Sn2GaSbS5 [R3m] was studied in r2SCAN+rVV10 (remark: doubtful: it relaxed to a cell whose proportions differ from the given one's by over 8%), where its volume equals 24.6 Å³/atom.
Within PBEsol+D3(BJ), Ga2InTe2Se [No. 8] is found to have a computed band gap of 0.92 eV.
Within HSE06 hybrid DFT, YAlSi [Cmcm] is found to have a density of states within about 0.2 eV of the Fermi level of 0.228 states/eV per atom.
Within r2SCAN meta-GGA, ZnAgAu2 [No. 123] (under 8 GPa pressure) is found to have a lattice constant a of 2.921 Å, a lattice constant c of 7.334 Å, a density of 15.05 g/cm³, a mean distance to the nearest neighbour of 2.714 Å, a shortest distance from Au to its first shell of neighbours of 2.663 Å and a longest distance from Au to its first shell of neighbours of 2.921 Å.
PdZrBa2O6 [No. 225] was studied in HSE06 hybrid DFT, where its computed smallest direct gap equals 2.684 eV.
Within M06-SX, BiPb2YO6 [No. 12] (fixed YPb2SbO6 cell) is found to have a computed smallest direct gap of 3.511 eV.
TiCrCN [No. 160] (under 7.5 GPa pressure) was studied in PET-OMat-S (machine-learned potential), where its lowest optical phonon at the zone centre (negative if imaginary) equals 143.0 cm⁻¹.
ordered Sn3.5Si2.5C [No. 160] was studied in DFT (PBEsol), where its volume equals 21.5 Å³/atom.
Within PET-MAD-S 1.6 (machine-learned potential), ZnHg2Mg3Se6 [No. 156] (remark: without LO-TO splitting) is found to have a highest zone-center phonon frequency of 323 cm-1.
Ti2SiC [No. 123] was studied in DFT (PBEsol) (remark: doubtful: the cell and its end members may not have kept one structure), where its energy of mixing from TiC and TiSi in the Fm-3m structure equals 440.3 meV/atom.
In2TaF8 [No. 12] was studied in mBEEF, where its computed band gap equals 0.00 eV.
δ-SnAu ([11-20] axis strained uniaxially by +1%) was studied in SOGGA (remark: doubtful: the k-mesh, or the interpolation on it, may be too coarse; without LO-TO splitting), where its highest zone-center phonon frequency equals 169 cm-1.
Within HSE06 hybrid DFT, ordered GaP0.25As0.75 [No. 160] is found to have a computed smallest direct gap of 1.588 eV. Measurements on GaP0.25As0.75 (alloy, F-43m) find a band gap of 1.72 eV (film, photoluminescence).
Ag2SiSe3 [No. 36] was studied in HSE06 hybrid DFT, where its volume equals 25.1 Å³/atom.
Within PET-MAD-S 1.6 (machine-learned potential), AlIrZrMg [No. 216] is found to have a formation energy of -0.62 eV/atom.
PtK2S2 [No. 36] was studied in DFT-LDA, where its computed band gap equals 1.20 eV.
Within r2SCAN meta-GGA, fluorite-type chromium dioxide is found to have a volume of 8.5 Å³/atom. In experiments on CrO2 (P42/mnm), the volume is 9.50 Å³/atom (diffraction).
Within MACE-MPA-0+D3(BJ) (machine-learned potential), BiZnCaBaAs [No. 36] is found to have a shear modulus (Hill average) of 21.15 GPa, a Young's modulus (Hill average) of 53.74 GPa, a highest zone-centre vibration of the computed cell of 224.9 cm⁻¹, a Poisson's ratio (Hill average) of 0.270, a longitudinal speed of sound in a polycrystal of 3.345 km/s and a transverse speed of sound in a polycrystal of 1.876 km/s.
Y2B [No. 166] was studied in r2SCAN meta-GGA, where its lowest optical phonon at the zone centre (negative if imaginary) equals 116.6 cm⁻¹.
Within DFT (PBEsol), monoclinic aluminium niobate is found to have a bulk modulus of 187 GPa.
Within DFT (PBEsol), AlCr6Si [No. 123] (remark: doubtful) is found to have a bulk modulus of 180 GPa.
Zr3CuGa5 [P-62m] was studied in r2SCAN meta-GGA, where its resistivity from phonons at 300 K (in the basal plane) equals 111.6 μΩ cm, its resistivity from phonons at 300 K (along c) equals 123.5 μΩ cm, its electron-phonon coupling constant λ equals 1.048 and its electrons' mean free path at 300 K equals 1.628 nm.
ZrRbKClI3Br2 [No. 1] was studied in DFT-LDA, where its energy of mixing from Rb2ZrClI3Br2 and K2ZrClI3Br2 in the Cm structure equals 0.331 meV/atom.
Within MACE-MPA-0 (machine-learned potential), Mg3ZnSeTe3 [Cm] (remark: without LO-TO splitting) is found to have a highest zone-center phonon frequency of 266 cm-1.
Within DFT-LDA, Ag2B2TeS2Se [No. 5] is found to have a formation energy of -0.16 eV/atom.
Ag2NaKC4N4 [No. 10] (under 4 GPa pressure) was studied in PBE0, where its lowest optical phonon at the zone centre (negative if imaginary) equals 32.69 cm⁻¹.
SnCdAg2Se2S2 [No. 6] was studied in r2SCAN meta-GGA, where its formation energy equals -0.38 eV/atom.
TlMgNaF4 [No. 107] was studied in r2SCAN meta-GGA, where its volume equals 15.1 Å³/atom.
Pd4Zr6TiHf [No. 107] was studied in r2SCAN meta-GGA, where its formation energy equals -0.49 eV/atom.
Within PET-OMat-S (machine-learned potential), ZnPd3CuHf [No. 160] (fixed HfMn3CuZn cell) is found to have a lowest optical phonon at the zone centre (negative if imaginary) of -131.8 cm⁻¹.
Within DFT (PBEsol), ZnCdMg2Te4 [No. 115] (remark: without LO-TO splitting) is found to have a highest zone-center phonon frequency of 288 cm-1.
GaIn3Se3S [No. 160] (under 1 GPa pressure) was studied in HSE06+D3(BJ) (remark: without LO-TO splitting), where its highest zone-center phonon frequency equals 292 cm-1.